At the HSE06 hybrid DFT level, CdZnTi8 (#65) shows a density of states N(E) averaged over approximately EF ± 0.4 eV of 0.792 states/eV per atom and a highest Γ-point phonon frequency of the simulation cell of 285.6 1/cm.

At the r2SCAN meta-GGA level, Mo4Zr3HfN4 (#107) shows a wavenumber of the lowest-lying optical phonon at the Brillouin zone centre (negative if imaginary) of 128.5 1/cm.

At the r2SCAN meta-GGA level, ScTlF6 (#148) (remark: without LO-TO splitting) shows a top zone-centre optical mode of 581 1/cm.

According to r2SCAN meta-GGA, Ag2HPS4 (P1) has a transverse acoustic velocity vT in polycrystalline form of 1.635 km/s and a Debye temperature (elastic) of 201.4 K.

At the MACE-MPA-0 (machine-learned potential) level, RuCo3Sr8 (#221) shows a formation enthalpy of 0.49 eV per atom.

At the DFT-LDA level, Zn2Cu2SrBa (#164) shows a formation enthalpy of -0.10 eV per atom.

At the WC level, PdRb2Se2 (#71) shows a calculated band gap of 0.80 eV.

According to GFN1-xTB (tight binding), anatase titanium dioxide (#141) (uniaxially strained by +1% along [110]) has a volume of 10.2 Å³ per atom. In the lab, unstrained TiO2 (I41/amd) shows a volume of 11.37 Å³/atom (298 K, diffraction).

According to DFT (PBEsol), calcium pyroniobate (Ca2Nb2O7) (#12) (remark: without LO-TO splitting) has a top zone-centre optical mode of 865 1/cm.

According to r2SCAN meta-GGA, AlIn3P3As (#38) has a unit-cell parameter a of 4.140 Å, a b lattice parameter of 8.256 Å, a c-axis lattice parameter of 11.69 Å, a ρ of 4.482 g/cm^3, a nearest-neighbor distance averaged over all atoms of 2.472 Å and a min. Al–1NN distance of 2.392 Å.

At the r²SCAN+D3(BJ) level, AlScCl6 (#5) (remark: doubtful) shows a conduction-band effective mass of 3.03 m_e.

At the DFT (PBEsol) level, MgIn2 (#12) shows a mean distance d_avg of the 12 nearest atoms from the Mg site of 3.210 Å.